Calculated properties

r²SCAN+U run on NiSrLiF6 (P-31c) finished: band gap pressure coefficient = -9.6 meV/GPa, computed volume deformation potential of the band gap aV = 0.60 eV, computed direct band gap deformation potential ∂Eg,dir/∂ln V = 0.64 eV, fractional change in magnetic moment per fractional change in volume = 0.01, hydrostatic bulk modulus = 62.5 GPa
r²SCAN run on Ga10MnY2 (I4/mmm) finished: Ga–Ga nearest-neighbor distance = 2.40 Å, minimum Mn–Ga interatomic distance = 2.54 Å, minimum Y–Ga interatomic distance = 3.08 Å
r²SCAN shifted to the HSE06 gap run on ReSi2O15P3 (P-1) finished: zero-frequency electronic refractive index = 1.70, electronic dielectric constant = 2.87, RI at 589 nm = 1.73, Δn(λ → ∞) = 0.050, birefringence at a wavelength of 589 nm = 0.052, V-number = 27
HSE run on KHfH2Cl8 (P-1) finished: computed direct gap Eg^dir = 1.99 eV, computed electronic band gap Eg with SOC included = 1.94 eV
r²SCAN run on HfZr4O (C2/c) finished: minimum Zr–O interatomic distance = 2.26 Å, minimum Hf–Zr interatomic distance = 3.17 Å
r²SCAN run on SrPb2IrO6 (P21/c), 193Ir Mössbauer spectrum finished: δIS (Ir, rel. to Ir metal) = 0.58 mm/s
r²SCAN run on ZnPdCa3 (P21/m) finished: electric field gradient Vzz at Pd = 2.75 ×10²¹ V/m², asymmetry parameter of the electric field gradient at Pd = 0.98, abs(CQ) for Pd = 43.9 MHz, max. NQR freq. (Pd) = 11.7 MHz, electric field gradient Vzz at Zn = -2.46 ×10²¹ V/m², asymmetry parameter of the electric field gradient at Zn = 0.37
r²SCAN+U run on CrAgNaCl6 (C2) finished: conduction-band effective mass = 16.00 m_0
r²SCAN+rVV10 run on Ti2TeSe6 (C2/m) finished: band gap pressure coefficient = -102 meV/GPa, computed volume deformation potential of the band gap aV = 2.74 eV, computed direct band gap deformation potential ∂Eg,dir/∂ln V = 1.47 eV, hydrostatic bulk modulus = 26.8 GPa
r²SCAN run on Zn4Pt5Co (P4/mmm) finished: CIE L* = 81, redness (a*) = 0.00, b* coordinate in CIELAB colour space = 4, colour coordinate C* (CIELAB) = 4
r²SCAN run on Al4TiSc5 (P4/mmm) (remark: metallic, and in good metals electrons carry most of the heat) finished: Pugh's ratio B/G = 1.77, longitudinal sound velocity = 6.62 km/s, transverse elastic wave velocity vt = 3.75 km/s, average sound speed v_avg = 4.17 km/s, TD = 461 K, minimum lattice thermal conductivity = 1.1 W/mK
r²SCAN run on RbBrO3 (R3m) finished: minimum Br–O interatomic distance = 1.66 Å, minimum Rb–O interatomic distance = 3.06 Å
r²SCAN shifted to the HSE06 gap run on Ra2H3Cl (P-3m1) finished: zero-frequency electronic refractive index = 1.92, electronic dielectric constant = 3.68, RI at 589 nm = 1.98, Δn(λ → ∞) = 0.044, birefringence at a wavelength of 589 nm = 0.053, V-number = 21
r²SCAN run on ZnTl3Rb3F8 (R-3m) finished: minimum Zn–F interatomic distance = 2.08 Å, minimum Rb–F interatomic distance = 2.73 Å, minimum Tl–F interatomic distance = 2.73 Å
r²SCAN run on Sr6YAl(BO3)6 (R-3) finished: 4d orbital population per Y atom (occupied states) = 1.1, occupied Y 4d band center relative to the valence band maximum = -3.09 eV, 3p orbital population per Al atom (occupied states) = 0.8, occupied Al 3p band center relative to the valence band maximum = -4.90 eV, 2p orbital population per B atom (occupied states) = 1.1, occupied B 2p band center relative to the valence band maximum = -4.04 eV
r²SCAN+rVV10 run on InAuSe2 (C2) finished: electron effective mass at 4° from [10−1] = 0.18 m_0, electron effective mass along [010] = 0.56 m_0, electron effective mass at 17° from [101] = 0.87 m_0
HSE run on potassium strontium carbonate fluoride (P-6m2) finished: computed direct gap Eg^dir = 5.91 eV, computed electronic band gap Eg with SOC included = 5.91 eV [observed: optical gap 6.36 eV (single crystal, UV transmission cut-off wavelength)]
r²SCAN run on In12Pd7Sr2 (P-6) finished: average Bader volume of Sr = 20.1 Å3, average Bader volume of Pd = 22.9 Å3, average Bader volume of In = 21.1 Å3
r²SCAN+rVV10 run on C30H18N6O4S12 (P-1) finished: electron effective mass at 9° from [10−1] = 30 m_0
r²SCAN run on CaNbO3 (P-1) finished: me* (10° from [100]) = 1.6 m_0, electron effective mass at 14° from [1−1−1] = 4.2 m_0, electron effective mass at 16° from [01−1] = 7.3 m_0
r²SCAN+rVV10 shifted to the HSE06 gap run on NH4Gd(C2O4)2·H2O (P2/c) finished: refractive index n along [010] at λ = 589 nm = 1.59, refractive index n at 17° from [100] (λ = 589 nm) = 1.62, n(589 nm) at 59° from c = 1.70
r²SCAN+rVV10 run on In2Ba3Se6 (C2/c) finished: Pugh's ratio B/G = 1.94, longitudinal sound velocity = 3.16 km/s, transverse elastic wave velocity vt = 1.75 km/s, average sound speed v_avg = 1.95 km/s, TD = 183 K, minimum lattice thermal conductivity = 0.37 W/mK
r²SCAN+rVV10 run on C12H19CuN5O2S (P-1) finished: formation energy per atom = -0.10 eV per atom
r²SCAN run on Sc2Si (P4/nmm) finished: volume-normalised absorption cross-section of a small spherical particle in water over 400–700 nm = 16 μm²/μm³, volume-normalised absorption cross-section of a small spherical particle in water over 700–1350 nm = 4.5 μm²/μm³
r²SCAN run on ScY5As6 (C2/m) finished: real permittivity ε′ at 633 nm = 8.7, imaginary permittivity ε″ at 633 nm = 11
r²SCAN run on Ag2YCa (P4/mmm) finished: minimum Ca–Ag interatomic distance = 3.15 Å, minimum Y–Ag interatomic distance = 3.15 Å
r²SCAN+rVV10 run on C34H42Si4 (P-1) finished: minimum C–H interatomic distance = 1.08 Å, C–C nearest-neighbor distance = 1.22 Å, minimum Si–C interatomic distance = 1.83 Å
r²SCAN run on IrRuZrHf (F-43m), 99Ru Mössbauer spectrum finished: δIS (Ru, rel. to Ru metal) = -0.14 mm/s, Ru quadrupole coupling constant = 0.00 mm/s
r²SCAN+rVV10 run on LaCaAsS (R3m) finished: conduction-band effective mass = 0.36 m_0
r²SCAN run on ZnRu5Ti4 (P4/mmm) finished: average Bader volume of Ti = 9.0 Å3, average Bader volume of Ru = 18.9 Å3, average Bader volume of Zn = 11.4 Å3
r²SCAN run on RuCo5Sc6 (Immm) (remark: metallic, and in good metals electrons carry most of the heat) finished: Pugh's ratio B/G = 1.54, longitudinal sound velocity = 5.75 km/s, transverse elastic wave velocity vt = 3.39 km/s, average sound speed v_avg = 3.76 km/s, TD = 448 K, minimum lattice thermal conductivity = 1.1 W/mK
r²SCAN+U run on AgCo(SeO4)2 (C2/m) finished: ⟨q_Bader⟩(Ag) = 1.14 e, ⟨q_Bader⟩(Co) = 1.55 e, ⟨q_Bader⟩(Se) = 2.96 e, ⟨q_Bader⟩(O) = -1.08 e